Computed values

Compound; Space group; System; Method; Remark; Result; experimental value
AlB3P4; -; sheet; DFT-PBEsol; -; ionization potential 5.27 eV; -
Nb5Se2S2; C2/m; -; LAK; doubtful: it includes the strain energy of another functional's geometry; formation energy -0.77 eV per atom; -
β-TiCl3; P63/mcm; neutral Ti vacancy, 24-atom cell; PBE+D3(BJ); doubtful: the average over energy may be far from the value at the Fermi level itself, and can even change the other way; electronic density of states near the Fermi level (within about 0.4 eV) 0.107 states/eV per atom; -
In3GaAlPAs4; Cm; -; DFT-PBEsol; -; V/N 25.3 Å³/atom; -
Si2GeC; P3m1; -; DFT-r2SCAN; -; electronic density of states near the Fermi level (within about 0.4 eV) 0.188 states/eV per atom; -
HfZrTiN3; Imm2; (010) surface, 4.5 Å film; DFT-PBEsol; doubtful; electronic density of states near the Fermi level (within about 0.2 eV) 0.496 states/eV per atom; -
MnPbO4; Cmmm; substitutional Bi on the Mn site (BiMn), in-plane biaxial strain of -1.2%, (001)-oriented ({001} in the tetragonal setting), 1 of 4 sites doped; PBE0; doubtful: the moment doesn't fit the electron count, so bands are partly filled on this k-mesh; "calculated largest E_g near the Fermi energy 0.523 eV; calculated energy of the lowest unoccupied state relative to the highest occupied state 0.000 eV; net μ_spin per cell 8.5 μB; maximum local spin moment 3.157 μB"; -
Co4SiGe3; Cm; (010) surface, 7.3 Å film; DFT-PBE; -; work function φ 4.58 eV; -
ferroelectric lithium niobate(11-20) surface; -; 7.7 Å thick film; HSE06@PBE; -; EA 3.57 eV; LiNbO3 (R3c): electron affinity = 1.5 eV
rock-salt zirconium nitride; Fm-3m; -; DFT-PBEsol; -; electronic density of states near the Fermi level (within about 0.4 eV) 0.327 states/eV per atom; -
Zr3Ge3N8; R3; neutral vacant Ge site (VGe), supercell of 28 atoms; DFT-PBE; doubtful; "calculated largest E_g near the Fermi energy 1.171 eV; calculated energy of the lowest unoccupied state relative to the highest occupied state 0.196 eV"; -
ordered Al0.5In0.5N; P-4m2; -; r2SCAN+D4; -; V/N 12.7 Å³/atom; -
chromium trioxide (CrO3); Ama2; substitutional F on the O site (FO) (site 3 of 3), 1 of 24 replaced; r2SCAN+rVV10; -; "net μ_spin per cell 1 μB; maximum local spin moment 0.360 μB"; -
lithium thiogallate (LiGaS2); P3m1; (11-20) slab, 7.6 Å thick film; DFT (LDA); -; calculated E_g (direct) 1.943 eV; bulk LiGaS2 (orthorhombic Pna21): band gap = 4.15 eV (single crystal, optical absorption)
Zr2Ti2VN5; Imm2; (010) surface, 6.5 Å film; DFT-r2SCAN; -; calculated band gap E_g 0.00 eV; -
AuLiTe4; P2/c; -; DFT-PBEsol; -; min. internuclear distance 2.663 Å; -
AlScGa2P4; I2_12_12_1; -; PET-MAD-S 1.6 (machine-learned potential); -; V/N 21.8 Å³/atom; -
MoSiC2; P63mc; (11-20) surface, 6.2 Å film; optB88-vdW; doubtful: it includes the strain energy of another functional's geometry; specific surface energy 2.18 J/m2; -
AlGaNP(11-20) surface; R3m; 7.0 Å thick film; PBE+D4; doubtful: it includes the strain energy of another functional's geometry; specific surface energy 0.70 J/m2; -
ordered Hg0.5Zn0.5S(10-10) surface; P6_3mc; 3.4 Å thick film; DFT-PBEsol; -; ionization potential 5.47 eV; -
In3Al3AsSb5; Pm; neutral Al vacancy (next to 4 Sb), 24-atom cell, from the pure elements; DFT-PBEsol; -; energy of formation 2.04 eV; -
ordered Si0.5Ge0.375Sn0.125; P3m1; neutral vacant Si site (VSi) (next to 4 Si), supercell of 32 atoms; DFT-PBEsol; -; electronic density of states near the Fermi level (within about 0.4 eV) 0.198 states/eV per atom; -
InAlGa2O6; R3; neutral interstitial H atom (H(i)), supercell of 40 atoms; TPSS; -; "calculated largest E_g near the Fermi energy 2.632 eV; calculated energy of the lowest unoccupied state relative to the highest occupied state 0.000 eV"; -
indium (In); P6_3/mmc; (0001) slab, 8.1 Å thick film; DFT-PBEsol; -; work function φ 3.98 eV; In (I4/mmm): work function = 4.12 eV
Pt2S2SeTe; Pm; substitutional Sb on the Te site (SbTe), 1 of 8 replaced; PBE+D3(BJ); -; ΔE_sub -0.15 eV; -
zinc germanium nitride (ZnGeN2); P3m1; neutral Zn-on-Ge antisite defect (ZnGe), 36-atom cell, chemical potentials of the pure elements; PBE+D3; doubtful: it includes the strain energy of another functional's geometry; energy of formation 0.19 eV; -
macedonite (lead titanate); -; substitutional F on the O site (FO) (next to 2 Ti), 1 of 18 replaced; DFT-PBEsol; -; "a-axis length 3.926 Å; lattice parameter c 4.046 Å; ⟨d_NN⟩ (dopant site, 2-fold coordination) 2.100 Å; volumetric strain based on volume per atom -1.701 %"; -
C40 tantalum disilicide(0001) surface; P6_422; 10.9 Å thick film; vdW-DF2; -; work function φ 4.16 eV; TaSi2 (P6222): work function = 4.71 eV (298 K)
titanium nitride (TiN); -; (0 0 1) slab, 12.7 Å thick film; DFT-r2SCAN; -; electronic density of states near the Fermi level (within about 0.2 eV) 0.359 states/eV per atom; -
SnSiO4; Cmmm; -; HSE06@PBE; -; calculated band gap E_g 4.06 eV; -
zinc-blende InP; F-43m; -; PBE0@PBE; -; calculated band gap E_g 2.17 eV; band gap = 1.35 eV (cubic (-43m))
Sn2Ge3Si3; P3m1; Ga substituting for Sn (next to 1 Ge and 3 Si), 1 in 8; DFT (LDA); -; calculated energy of the lowest unoccupied state relative to the highest occupied state 0.000 eV; -